compound; symmetry; case; lab value; method; remark; result
YScO3; R32; -; -; r²SCAN; -; lowest optical phonon at the zone centre (negative if imaginary) 166.7 cm⁻¹
Zr2PbBaO6; Pmm2; biaxially strained by +3% in the (001) plane, cell otherwise fixed; -; DFT-LDA; -; "energy relative to the unstrained cell 26.72 meV/atom; mean in-plane stress, positive in tension 9.589 GPa"
TaPbO3; Pm-3m; -; -; DFT-LDA; -; volume 12.9 Å³/atom
Sn2ReMoS8; P3m1; -; -; PBE+D3(BJ); -; "lattice constant a 3.392 Å; lattice constant c 23.58 Å; density 5.486 g/cm³; mean distance to the nearest neighbour 2.497 Å; shortest distance from Re to its first shell of neighbours 2.415 Å; longest distance from Re to its first shell of neighbours 2.418 Å"
ZrTiV2Co4Si4; Pm; +2% biaxial strain in the (001) plane, other dimensions held; -; GGA-PBE; -; "mean distance to the nearest neighbour 2.401 Å; shortest distance from Si to its first shell of neighbours 2.277 Å; longest distance from Si to its first shell of neighbours 2.748 Å"
LiBr; P63/mmc; -; LiBr (NaCl structure, Fm-3m): band gap 7.6 eV; GW (G₀W₀@PBE); -; calculated smallest direct gap 6.994 eV
Ag2LaNdO4; I-4m2; on the lattice of Na2LaNdO4; -; GGA-PBEsol; -; "density of states within about 0.2 eV of the Fermi level 1.484 states/eV per atom; spin polarisation near the Fermi level 97.71 %; largest spin moment on one atom 2.750 μB"
V2MnCuTe7; C2; -; -; vdW-DF-C09; -; "density of states within about 0.4 eV of the Fermi level 0.635 states/eV per atom; spin polarisation near the Fermi level 4.76 %; largest spin moment on one atom 3.305 μB"
VSe2; -; sheet; -; rSCAN; -; largest spin moment on one atom 1.086 μB
ordered MnSi0.25Ge0.75; R3; (11-20) plane strained biaxially by -3%; -; PET-OMat-S (machine-learned potential); -; volume 12.6 Å³/atom
TaCaO3; Pm-3m; -; -; MACE-MPA-0 (machine-learned potential); -; volume 13.0 Å³/atom
Tl2CO3; C2/m; +1.5% biaxial strain in the (010) plane; -; r²SCAN; -; volume 17.6 Å³/atom
Ga2MnSiO6; P-6m2; at 9 GPa; -; DFT-LDA; -; net moment 0.40 μB/atom
Ta2NaKO6; P4/mmm; -; -; GGA-PBE; -; calculated smallest direct gap 2.482 eV
PbZnO2; P4mm; uniaxial [110] strain of +1.6%, laterally clamped; -; rev-vdW-DF2; -; "mean distance to the nearest neighbour 2.130 Å; shortest distance from Pb to its first shell of neighbours 2.382 Å; longest distance from Pb to its first shell of neighbours 2.382 Å"
Mg2RbAsSe; I-4m2; (001) plane strained biaxially by -1%; -; GGA-PBEsol; -; lowest optical phonon at the zone centre (negative if imaginary) 27.99 cm⁻¹
cubic perovskite TiBaO3; -; (110) plane strained biaxially by +1.5%; unstrained TiBaO3 (Pm-3m): volume 12.86 Å³/atom (diffraction); rigid-ion Morse (force field); -; volume 13.1 Å³/atom
1T-VLiS2; -; -; -; r²SCAN; not the ground state; "density of states within about 0.2 eV of the Fermi level 0.326 states/eV per atom; mean Fermi velocity 1.131 10⁵ m/s; spin polarisation near the Fermi level 100 %; largest spin moment on one atom 1.741 μB"
Zn5MgO6; P3m1; at the lattice parameters of CdZn5O6; -; DFT-LDA; -; hole mass (harmonic mean over directions) 0.547 m_e
SrBaRhO4; I4mm; +2.4% biaxial strain in the (001) plane; -; revPBE; -; calculated band gap 0.00 eV
cubic NbN; -; -; volume 10.50 Å³/atom (diffraction); r²SCAN; -; volume 10.7 Å³/atom
Sr2KAsI2; P-6m2; at the lattice parameters of RbSr2AsI2; -; HSE06@PBE; -; calculated smallest direct gap 1.577 eV
ZrSi2C2Sn; Imm2; on the lattice of GeSi2C2Sn; -; GGA-PBE; -; "mean distance to the nearest neighbour 2.028 Å; mean distance from the Zr site to its 2 nearest neighbours 2.589 Å"
CdS; F-43m; at the lattice parameters of CdSe; unstrained CdS (wurtzite, P63mc): zone-centre TO phonon 243 cm⁻¹ (25 K, E1, Raman scattering); GGA-PBE; without LO-TO splitting; top optical phonon 165 cm-1
galena (PbS); Fm-3m; +2.4% uniaxial strain along [001]; unstrained PbS (rocksalt, Fm-3m): smallest direct gap 0.41 eV (300 K, direct); GW (G₀W₀@PBE); -; calculated smallest direct gap 0.669 eV
In4AgNi6Pd; Pmm2; -; -; PET-OMat-S (machine-learned potential); without LO-TO splitting; top optical phonon 252 cm-1
NbRu3O8; Cmmm; -2% biaxial strain in the (100) plane; -; GGA-PBE; -; volume 10.7 Å³/atom
ordered Hf0.5Ti0.5O2; I-4m2; +1% [001] uniaxial strain; Hf0.5Ti0.5O2 (orthorhombic, Pbcn): optical gap 3.42 eV (film, annealed, indirect allowed transition, XPS Hf:Ti 0.38:0.62, optical absorption); HSE; -; calculated band gap 3.78 eV
ordered AlAs0.5Sb0.5; P-4m2; -; -; RPBE+D3; -; "hole mass (harmonic mean over directions) 0.195 m_e; shear modulus (Hill average) 34.16 GPa; Young's modulus (Hill average) 86.24 GPa; elastic constant C11 113.0 GPa; elastic constant C12 23.22 GPa"
GaAlS3; R32; -; -; DFT-LDA; -; bulk modulus 103 GPa
NiO8Cl2; -; freestanding sheet, strained +1% along both in-plane axes; -; RPBE+U; -; net moment 0.18 μB/atom
MnTb2Sb2; Cmcm; -; -; GGA-PBE; -; energy of formation -0.71 eV/atom